chalcopyrite BeSiN2 (space group I-42d), +2.4% uniaxial strain along [001]; PET-OMat-S+D3(BJ) (machine-learned potential); mean atomic volume 8.4 Å^3/atom; vs observed: unstrained BeSiN2 (Pna21): volume 8.36 Å³/atom (diffraction)